DFT results

Q: What does r2SCAN0 give for wurtzite CdTe (space group P63mc) (+0.5% uniaxial strain along [1-100])?
A: The computed band gap is 2.6 eV.
Experiment gives CdTe (P63mc) a band gap of 1.47 eV (film, UV-Vis absorption).

Task: estimate the LAK result for 2H-Ge (biaxially strained by +3.6% in the (0001) plane, cell otherwise fixed).
Answer: computed band gap 0.0 eV

Q: What does GW (G₀W₀@PBE) give for ordered MoS1.5Se0.5 (space group P3m1, No. 156) (uniaxial [1-100] strain of +3.6%)?
A: The computed band gap is 1.0 eV.
As measured, MoS1.5Se0.5 (alloy, P63/mmc) has an optical gap of 1.79 eV (1 layer, photoluminescence).

Task: estimate the HSE06@PBE result for tetragonal SrMoO4.
Answer: computed band gap 5.5 eV